AuNi3 (Pm-3m) by MS-PBEl → magnetization M 0.5 μ_B/atom; vs measured: Ni0.75Au0.25 (alloy, Fm-3m): saturation moment per atom 0.32 μB (quenched solid solution, from saturation magnetisation extrapolated to 0 K)
rhombohedral HfGa$_{2}$MgO$_{6}$ (R3, rhombohedral) by BLYP → computed VBM–CBM gap 3.1 eV
tetragonal PdMoZr$_{2}$ (P4/mmm, tetragonal) by vdW-DF2 → heat of formation -0.4 eV per atom
Ti2VSn (Ama2) by r²SCAN+SOC → electronic density of states near the Fermi level (within about 0.2 eV) 1.469 states/eV per atom
rhombohedral AlHf$_{2}$C (R$\bar{3}$m, rhombohedral) by PET-OMAD-S (machine-learned potential) → average volume per atom 16 Å³/atom
cubic perovskite FeBaO$_{3}$, at 3 GPa by GGA-PBEsol → magnetization M 0.7 μ_B/atom; vs measured: FeBaO3 (cubic perovskite, Pm-3m) at ambient pressure: saturation moment per atom 0.7 μB (powder, in a saturating field, magnetisation)
Ni2Co3 (R-3m) by GGA-PBEsol → electronic density of states near the Fermi level (within about 0.2 eV) 0.997 states/eV per atom, spin polarisation near the Fermi level -68.76 %, G$_{Hill}$ 122.9 GPa, polycrystalline Young's modulus (Hill) 314.4 GPa, elastic stiffness coefficient c$_{11}$ 434.9 GPa, elastic stiffness coefficient c$_{12}$ 153.3 GPa
cristobalite-type AlPO4 (I-4), -3% biaxial strain in the (001) plane, other dimensions held by PET-OMat-S (machine-learned potential) → strain-induced change in total energy 4.173 meV atom⁻¹, average in-plane normal stress (+ tensile, − compressive) -1.407 GPa